Computed values

DFT-HSE06 run on Rb3Ac2AuS4 in No. 10 finished: calculated lowest direct bandgap = 0.65 eV, calculated energy gap including spin-orbit interaction = 0.67 eV
DFT-HSE06 run on Ga2Ge2O7 in No. 15 finished: calculated lowest direct bandgap = 4.79 eV
DFT-r2SCAN run on NiFe2InTe3 in No. 12 finished: G-modulus = 19 GPa, E = 49 GPa
DFT-HSE06 run on GaVO4 in No. 152 finished: calculated lowest direct bandgap = 5.11 eV
DFT-r2SCAN run on Sc3Co7B2 in No. 166 finished: volume = 11.9 Å³ per atom
r²SCAN+rVV10 run on Pr3SbSe3 in C2 finished: calculated density = 6.83 g/cm^3, energy relative to competing phases = 20 meV per atom
DFT-r2SCAN run on Co2NiGe3 in No. 62 finished: total magnetic moment per atom = 0.00 μB per atom
r²SCAN+rVV10 run on KV2Mo2O8(AsO4) in No. 2 finished: site magnetic moment (max.) = 1.41 Bohr magnetons, saturation magnetisation μ_0M_s = 0.00 T, E(lowest non-FM order) − E(FM) = -13 meV per magnetic atom
r²SCAN+rVV10 run on kesterite-type Cu2CdSnS4 finished: calculated density = 4.83 g/cm^3, energy relative to competing phases = 11 meV per atom, cohesive energy per atom = 3.69 eV/atom [expt.: Cu2CdSnS4 (tetragonal, I-42m): density = 4.75 g/cm³ (experimental)]
DFT-r2SCAN run on TiWO5 in No. 85 finished: formation energy from the elements = -2.67 eV/atom
DFT-r2SCAN run on V3GaC in Cmcm finished: volume = 12.0 Å³ per atom
DFT-r2SCAN run on La4Si4O13 in P21, (100) surface finished: surface formation energy = 0.85 J/m2
vdW-DF-cx run on Ti2Bi2N in No. 166 finished: formation energy from the elements = -0.88 eV/atom
DFT-r2SCAN run on RbPd3GeSi in No. 46 finished: volume = 18.9 Å³ per atom
DFT-HSE06 run on BaLa2O4 in P1 finished: calculated lowest direct bandgap = 4.54 eV, calculated energy gap including spin-orbit interaction = 4.51 eV, calculated density = 5.56 g/cm^3, energy relative to competing phases = 37 meV per atom
r²SCAN+DMFT at 600 K run on Li5V12O30 in No. 12, double counting: following, kelvin: 600 finished: smaller of the magnetic-ion shares of the valence and conduction band edge states in DMFT, taken as 0 when no gap exists or a wide band sets it = 0.00 %
DFT-r2SCAN run on Sr10(O2)(PO4)6 in No. 174 finished: calculated density = 4.07 g/cm^3, energy relative to competing phases = 14 meV per atom, cohesive energy per atom = 5.75 eV/atom
HSE06 with spin-orbit coupling run on WMo2Te6 in No. 63 finished: bandgap calculated using HSE06 with SOC = 1.09 eV, spin splitting at the top of the valence band with the HSE06 hybrid functional = 0.000 meV, HSE06 linear spin-splitting constant α_VBM = 0.00 eV Å, Rashba-like share of the spin pattern at the top of the valence band (HSE06 hybrid functional) = 0.00 %, HSE06 spin-splitting energy ΔE at the CBM = 0.000 meV, HSE06 linear spin-splitting constant α_CBM = 0.00 eV Å
r²SCAN+rVV10 run on CdZnBe2Te4 in No. 7 finished: volume = 26.5 Å³ per atom
DFT-HSE06 run on La3ThW6O24 in P1 finished: formation energy from the elements = -2.68 eV/atom
DFT-r2SCAN run on orthorhombic Ag2SO4 in No. 70, (001) surface plane, on: cation finished: adsorption energy of CO at a cation site = -0.70 eV, adsorption energy of H2O at a cation site = -0.78 eV, E_ads(CO) − E_ads(H2O) on a metal or metalloid ion = 0.08 eV
DFT-r2SCAN run on Zr12Sn3TcO32 in No. 42 finished: volume = 11.4 Å³ per atom
DFT-r2SCAN run on Mg2Ta2Mo3Si2N10 in No. 156 finished: volume = 10.3 Å³ per atom
DFT-r2SCAN run on Ba3Te2O9 in No. 194 finished: volume = 16.3 Å³ per atom [expt.: volume = 15.19 Å³/atom (diffraction)]